| compound | space group | measured | functional | volume [Å³ per atom] |
|---|---|---|---|---|
| AlPd2Ce | No. 62 | - | r2SCAN | 19.5 |
| Eu2(C2O4)(HPO3)2·4H2O | No. 2 | volume = 10.88 Å³/atom (296 K, diffraction) | r2SCAN | 10.8 |
| AlLa8 | No. 139 | - | r2SCAN | 34.1 |
| C20H22B2N2O14 | No. 2 | - | r2SCAN+rVV10 | 8.7 |
| SnGa2ZnSr | No. 44 | - | r2SCAN | 22.7 |
| Sn3LaS6 | No. 11 | - | r2SCAN+rVV10 | 23.9 |
| Sc5Te | Cm | - | r2SCAN | 24.1 |
| MnFeO(BO3) | Pnma | - | r2SCAN+U | 10.2 |
| UMgAgS4 | No. 74 | - | r2SCAN | 22.9 |
| Ta4SiP | No. 124 | - | r2SCAN | 15.7 |
| SnAuTl2I6 | No. 146 | - | r2SCAN+rVV10 | 39.0 |
| CoVSe2 | P-4m2 | - | r2SCAN+rVV10 | 20.3 |
| Ir3Sr2 | No. 64 | - | r2SCAN | 22.8 |
| Bi2InPd7P2 | No. 139 | - | r2SCAN | 19.1 |
| SnFe2P | No. 59 | - | r2SCAN | 14.9 |
| GaMg4Ge3 | No. 25 | - | r2SCAN | 19.7 |
| IrNiCl6 | No. 163 | - | r2SCAN+U+rVV10 | 21.6 |
| AlAgMg2 | No. 47 | - | r2SCAN | 18.5 |
| Ni6Y12Sb | No. 204 | - | r2SCAN | 24.3 |
| Sn3Mg6Ba2 | No. 189 | - | r2SCAN | 29.8 |
| Fe4Hf4Ge7 | No. 139 | - | r2SCAN | 15.3 |
| Sr4SbI5 | No. 12 | - | r2SCAN+rVV10 | 43.4 |
| Co4La5 | No. 12 | - | r2SCAN | 25.5 |
| Ba2AgSn | P21/m | - | r2SCAN | 38.8 |